Simulation summary

formula  space group  system  method  volume [Å³/atom]  experiment
ordered TiGaSn₀.₅Ge₀.₅  #99  -1% uniaxial strain along [110]  DFT-PBEsol  17  -
fcc ruthenium metal  -  -  DFT-PBE  14  Ru (P63/mmc): volume 13.55 Å³/atom (diffraction)
NiCrAs  #189  -1.2% biaxial strain in the (0001) plane  MACE-MPA-0 (machine-learned potential)  13  unstrained NiCrAs (P-62m): volume 13.09 Å³/atom (diffraction)
W2S3Se  Pmm2  -  GFN1-xTB (tight binding)  17  -
PZO  #38  -  DFT (LDA)  14  volume 14.36 Å³/atom (diffraction)
ordered Zr₀.₅Ti₀.₅O₂  #115  -  SevenNet-l3i5 (machine-learned potential)  11  -
Ru₃YSi₂  #191  -3% biaxial strain in the (10-10) plane  PET-MAD-S 1.6 (machine-learned potential)  15  -
PbSn₂Si₅  #111  -  DFT-r2SCAN  26  -
Be₂HgS₃  #186  -  DFT-PBE  18  -
tin(IV) sulfide  #227  -  DFT (LDA)  22  -
NbAlPb₂O₆  #123  +1.5% biaxial strain in the (001) plane  DFT (LDA)  12  -
ordered Ge₁.₅Si₁.₅N₄  #174  -1% biaxial strain in the (0001) plane  DFT-PBE  11  -
InSc₂YN₄  #99  -0.75% biaxial strain in the (001) plane  DFT-PBEsol  12  -
GeSiCSn  #6  -  PET-OMat-S (machine-learned potential)  19  -
cesium hexaiodostannate  #225  -  rVV10  44  volume 43.67 Å³/atom (293 K, diffraction)
Mo₃VGe₄Si₄  #44  -  DFT-r2SCAN  14  -